Formula & Symmetry & System & Theory & Remark & Result & measured \\
\hline
Ba3GeS5 & Pnma & - & revPBE+D3 & - & a-axis lattice constant 11.876 Å; unit-cell edge length b 9.542 Å; length of lattice vector c 8.566 Å & a = 12.053, b = 9.55, c = 8.598 Å (296 K, diffraction, on the paper's own axes) \\
Heusler Ni$_{2}$NbAl & - & - & PBE0 & - & net spin moment 0.00 μB/atom & - \\
CuAl2-type Zr$_{2}$Ni & - & - & r²SCAN+D3 & - & V/N 18.0 Å^3/atom & volume 18.32 Å³/atom (diffraction) \\
L12 LuPt$_{3}$ & - & - & HSE06+D3 & - & net spin moment 0.07 μB/atom & - \\
CaB$_{3}$O$_{3}$(OH)$_{5}$·4H$_{2}$O & P2$_{1}$/c & - & vdW-DF2 & - & single-crystal elastic constant C33 48.0 GPa; single-crystal elastic constant C44 17.7 GPa; single-crystal elastic constant C66 12.3 GPa & - \\
Pd2Si & P-62m & - & r²SCAN+rVV10 & - & V/N 14.0 Å^3/atom & volume 13.94 Å³/atom (diffraction) \\
double perovskite barium nickel tungstate & - & - & r²SCAN+D4 & - & P-wave velocity 5.68 km/s; shear wave velocity 3.17 km/s; Debye temperature 444 K & - \\
monoclinic chromium monosulfide & - & - & r²SCANh & - & E$_{form}$ -1.02 eV atom⁻¹ & formation enthalpy -155.6 kJ/mol (monoclinic, 298 K) \\
orthorhombic iron diselenide & - & - & r²SCANh & - & V/N 16.5 Å^3/atom & volume 16.52 Å³/atom (198 K, diffraction) \\
B2 thallous chloride & - & - & PBE+D3 & D3 may have made this false; of the electrons alone, at long wavelengths & n 2.23; double refraction 0.000 & refractive index 2.247 (cubic, at 589 nm) \\
KB3O5 & P21/c & - & HSEsol & - & a-axis lattice constant 9.280 Å; unit-cell edge length b 6.626 Å; length of lattice vector c 21.020 Å; angle β between lattice vectors a and c 94.18 deg & - \\
CuSiO3·H2O & R-3 & - & optB88-vdW & - & isotropic shear modulus 39.1 GPa; aggregate Young's modulus 103 GPa; orientation-averaged Poisson's ratio 0.314; single-crystal elastic constant C11 147 GPa; single-crystal elastic constant C12 69.8 GPa; single-crystal elastic constant C13 58.8 GPa & - \\
demicheleite-(Br) (bismuth sulfide bromide) & - & - & hybrid DFT (HSE06) & - & V/N 29.5 Å^3/atom & volume 26.00 Å³/atom (diffraction) \\
AlB2-type manganese diboride & - & - & HSE06+D3 & - & a-axis lattice constant 3.003 Å; length of lattice vector c 3.067 Å & a = 3.009, c = 3.039 Å \\
SbSBr & Pnma & - & DFT-LDA & - & a-axis lattice constant 7.999 Å; unit-cell edge length b 3.882 Å; length of lattice vector c 9.557 Å & a = 8.2, b = 3.95, c = 9.7 Å (diffraction, on the paper's own axes) \\
OsO2 & P42/mnm & - & PBE0 & in its own antiferromagnetic order & net spin moment 0.00 μB/atom & - \\
olivine cobalt(II) orthosilicate & - & - & r²SCANh & - & V/N 10.4 Å^3/atom & volume 10.51 Å³/atom (2 K, diffraction) \\
RhPb & P6/mmm & - & PET-MAD (a learned potential that was trained on r²SCAN), at its own relaxed structure and not DFT's & - & E$_{form}$ -0.15 eV atom⁻¹ & formation enthalpy -33 kJ/mol, or -0.171 eV/atom (high-temperature direct synthesis calorimetry) \\
natalyite (NaVSi$_{2}$O$_{6}$) & - & - & r²SCANh & - & E$_{form}$ -2.91 eV atom⁻¹ & - \\
hematite (iron sesquioxide) & - & - & HSEsol & - & single-crystal elastic constant C33 341 GPa; single-crystal elastic constant C44 94.2 GPa; single-crystal elastic constant C66 101 GPa & C33 299.2 GPa (single crystal, 298 K, ultrasonic), C44 85 GPa (α, 300 K), C66 93.5 GPa (hematite, single crystal) \\
orthorhombic Ruddlesden–Popper La4310 & Cmce & - & RPBE & - & E$_{form}$ -2.17 eV atom⁻¹ & - \\
M'-yttrium tantalate & - & on the r2SCAN structure & CAM-B3LYP & - & calculated bandgap energy 8.94 eV & optical gap 5.1 eV (at an unstated temperature, from absorption and luminescence, on a powder) \\
β-sulfate of potash & - & - & PBE0 & - & V/N 15.9 Å^3/atom & volume 15.17 Å³/atom (50 K, diffraction) \\
tetragonal zircon bismuth orthovanadate & I4$_{1}$/amd & - & PBE+D3 & - & V/N 14.5 Å^3/atom & volume 14.63 Å³/atom (diffraction) \\
lithium hydroxide & P4/nmm & - & rVV10 & - & E$_{form}$ -1.66 eV atom⁻¹ & formation enthalpy -487.2 kJ/mol (tetragonal, 298 K) \\
monoclinic Fe$_{4}$Al$_{13}$ & - & - & DFT (r2SCAN) & - & spin magnetic moment of Fe 1.00 Bohr magnetons & - \\
NaCl-type barium sulphide & - & - & revPBE+D3 & - & E$_{form}$ -2.22 eV atom⁻¹ & formation enthalpy -443.5 kJ/mol (NaCl type, 298 K) \\
CrVO4-type indium vanadate & - & - & r²SCAN+D4, Reuss's bound, as under hydrostatic pressure & - & bulk modulus K 81 GPa & bulk modulus 69 GPa (powder, synchrotron X-ray diffraction in a diamond-anvil cell) \\
TlHgCl$_{3}$ & Pnma & - & DFT (PBE) & it relaxed far from the starting structure & a-axis lattice constant 10.090 Å; unit-cell edge length b 4.536 Å; length of lattice vector c 14.309 Å & a = 9.16, b = 4.355, c = 14.04 Å (powder X-ray diffraction, on the paper's own axes) \\
BaGa$_{2}$Ge$_{2}$O$_{8}$ & P2$_{1}$/c & - & DFT (r2SCAN) & - & a-axis lattice constant 8.794 Å; unit-cell edge length b 9.954 Å; length of lattice vector c 9.372 Å; angle β between lattice vectors a and c 90.32 deg & - \\
ruthenium oxide & P4$_{2}$/mnm & - & BEEF-vdW & - & a-axis lattice constant 4.546 Å; length of lattice vector c 3.138 Å & a = 4.492, c = 3.107 Å (rutile, Guinier X-ray diffraction) \\
Zn$_{2}$Mo$_{3}$O$_{8}$ & P6$_{3}$mc & - & PBE+U & - & E$_{form}$ -1.79 eV atom⁻¹ & - \\